Calculated properties

| Formula | Space group | Theory | Volume [Å³ per atom] | experimental value |
|---|---|---|---|---|
| GeO2 | Fm-3m | MACE-MPA-0 (machine-learned potential) | 9 | GeO2 (P42/mnm): volume = 9.20 Å³/atom (diffraction) |